revPBE gives K2EuSiSe5 (space group P21/c) a lattice parameter a of 11.968 angstrom, a unit cell dimension b of 10.242 angstrom, a unit cell dimension c of 9.210 angstrom and a beta of 91.06 deg.
revPBE gives rhombohedral silver tantalate (space group R3c) a lattice parameter a of 5.621 angstrom and a unit cell dimension c of 14.008 angstrom. Experiment gives it a = 5.528, c = 13.716 Å (trigonal).
LDA predicts that AlAs (aluminum arsenide) has a lattice parameter a of 5.629 angstrom. In the lab, it shows a = 5.661 Å (zincblende, 298 K).
r²SCAN gives perovskite rubidium manganese fluoride a lattice parameter a of 4.234 angstrom. Experiment gives it a = 4.24 Å.
vdW-DF-cx gives D03 Fe3Ga a lattice parameter a of 5.681 angstrom. When it is measured, a = 5.812 Å.
SCAN predicts that pyrite-type PtSb2 (space group Pa-3) has a lattice parameter a of 6.460 angstrom. In experiments on PtSb2 (Pa-3), a = 6.43 Å (300 K).
revPBE+D3 predicts that witherite (barium carbonate) has a lattice parameter a of 6.449 angstrom, a unit cell dimension b of 5.368 angstrom and a unit cell dimension c of 8.965 angstrom. Measurements on it find a = 6.434, b = 5.316, c = 8.906 Å (diffraction, on the paper's own axes).
AM05 gives GdRh (space group Pm-3m) a lattice parameter a of 3.405 angstrom. As measured, it has a = 3.44 Å (CsCl type).
PBE predicts that marcasite iron ditelluride has a lattice parameter a of 5.255 angstrom, a unit cell dimension b of 6.254 angstrom and a unit cell dimension c of 3.893 angstrom. In experiments on it, a = 5.26 Å (ε, oP6, on the paper's own axes).
vdW-DF3-opt2 predicts that double perovskite Cs2TlAgBr6 has a lattice parameter a of 11.079 angstrom. Experimentally, it has a = 11.08 Å.
r²SCAN predicts that corundum-type chromia has a lattice parameter a of 4.946 angstrom and a unit cell dimension c of 13.647 angstrom. As measured, Cr2O3 (R-3c) has a = 4.96, c = 13.584 Å.
LAK gives Ba2B6O9(OH)4 (space group P21) a lattice parameter a of 6.863 angstrom, a unit cell dimension b of 8.755 angstrom, a unit cell dimension c of 8.531 angstrom and a beta of 100.49 deg.
PBE predicts that Gd5Si3 (space group P63/mcm) has a lattice parameter a of 8.587 angstrom and a unit cell dimension c of 6.395 angstrom. When it is measured, a = 8.507 Å (Mn5Si3 type).
r2SCAN+rVV10 predicts that CrF3 (space group R-3c) has a lattice parameter a of 4.853 angstrom and a unit cell dimension c of 13.271 angstrom. As measured, it has a = 4.98, c = 13.22 Å (trigonal).
PBE0 predicts that ZnS2 (zinc disulfide) (space group Pa-3) has a lattice parameter a of 5.959 angstrom. When ZnS2 (Pa-3) is measured, a = 5.954 Å (pyrite, synthesized under high pressure).
LDA gives Cu3PS4 (space group Pmn21) a lattice parameter a of 7.087 angstrom, a unit cell dimension b of 6.176 angstrom and a unit cell dimension c of 5.932 angstrom. Experiment gives it a = 7.282, b = 6.339, c = 6.075 Å (diffraction, on the paper's own axes).
LAK predicts that Mo2C (space group Pbcn) has a lattice parameter a of 4.760 angstrom, a unit cell dimension b of 6.106 angstrom and a unit cell dimension c of 5.250 angstrom. In experiments on Mo2C (Pbcn), a = 4.733, b = 6.029, c = 5.205 Å (orthorhombic beta phase, 300 K, Pbcn setting, powder XRD, on the paper's own axes).
MS2 gives InSb2Se4Br (space group C2/m) a lattice parameter a of 21.160 angstrom, a unit cell dimension b of 4.010 angstrom, a unit cell dimension c of 12.164 angstrom and a beta of 119.86 deg. Measurements on it find a = 20.772, b = 4.002, c = 11.939 Å (293 K, X-ray diffraction, on the paper's own axes).
PBE+U gives CoSb2O6 (space group P42/mnm) a lattice parameter a of 4.738 angstrom and a unit cell dimension c of 9.442 angstrom. In the lab, it shows a = 4.64, c = 9.25 Å (trirutile).
revPBE predicts that PbF2 (lead fluoride) (space group Fm-3m) has a lattice parameter a of 6.074 angstrom. As measured, it has a = 5.951 Å (cubic, single crystal).
r2SCAN+D3 gives Ce6Si4S17 (space group P-1) a lattice parameter a of 8.940 angstrom, a unit cell dimension b of 9.982 angstrom, a unit cell dimension c of 14.270 angstrom, a lattice angle α of 82.12 deg, a beta of 86.91 deg and a γ of 89.46 deg.
revPBE+D3 predicts that Ca2Ge (dicalcium germanide) (space group Pnma) has a lattice parameter a of 7.369 angstrom, a unit cell dimension b of 4.808 angstrom and a unit cell dimension c of 8.942 angstrom. Experimentally, it has a = 7.734, b = 4.834, c = 9.069 Å (diffraction, on the paper's own axes).
BLYP predicts that alpha-molybdenum trioxide (space group Pnma) (remark: it relaxed far from the starting structure) has a lattice parameter a of 22.550 angstrom, a unit cell dimension b of 3.693 angstrom and a unit cell dimension c of 3.972 angstrom. As measured, it has a = 13.86, b = 3.697, c = 3.962 Å (diffraction, on the paper's own axes).
RPBE gives ThOSe (thorium oxyselenide) (space group P4/nmm) a lattice parameter a of 4.060 angstrom and a unit cell dimension c of 7.177 angstrom. In experiments on it, a = 4.04, c = 7.02 Å (PbFCl type).
HSE06+D3 predicts that cubic lanthanum oxide has a lattice parameter a of 11.249 angstrom. Experiment gives it a = 11.4 Å (C-rare earth (bixbyite), not the stable form).
HSE06+D3 gives RbTiO(AsO4) (space group Pna21) a lattice parameter a of 13.144 angstrom, a unit cell dimension b of 6.633 angstrom and a unit cell dimension c of 10.650 angstrom. In experiments on it, a = 13.218, b = 6.65, c = 10.761 Å (10 K, diffraction, on the paper's own axes).
vdW-DF-cx gives wurtzite-derived zinc silicon nitride a lattice parameter a of 5.246 angstrom, a unit cell dimension b of 6.254 angstrom and a unit cell dimension c of 5.038 angstrom. Measurements on ZnSiN2 (Pna21) find a = 5.246, b = 6.28, c = 5.022 Å (powder XRD, on the paper's own axes).
r2SCAN0 gives CaFe2O4-type strontium indate a lattice parameter a of 9.786 angstrom, a unit cell dimension b of 3.248 angstrom and a unit cell dimension c of 11.452 angstrom. In the lab, it shows a = 9.809, b = 3.265, c = 11.449 Å (diffraction, on the paper's own axes).
PBEsol gives YAlO3 (space group Pnma) a lattice parameter a of 5.328 angstrom, a unit cell dimension b of 7.364 angstrom and a unit cell dimension c of 5.163 angstrom. Measurements on YAlO3 (Pnma) find a = 5.33, b = 7.37, c = 5.18 Å (on the paper's own axes).
rev-vdW-DF2 gives YCu2 (space group Imma) a lattice parameter a of 4.251 angstrom, a unit cell dimension b of 6.796 angstrom and a unit cell dimension c of 7.335 angstrom. As measured, it has a = 4.308, b = 6.891, c = 7.303 Å (diffraction, on the paper's own axes).
RPBE predicts that hcp Hf (space group P63/mmc) has a lattice parameter a of 3.233 angstrom and a unit cell dimension c of 5.114 angstrom. In experiments on it, a = 3.188, c = 5.042 Å (HCP).
HSE06 predicts that KFeO2 (potassium ferrite) (space group Pbca) has a lattice parameter a of 5.625 angstrom, a unit cell dimension b of 11.278 angstrom and a unit cell dimension c of 15.921 angstrom. In the lab, it shows a = 5.6, b = 11.26, c = 15.941 Å (320 K, neutron powder diffraction, on the paper's own axes).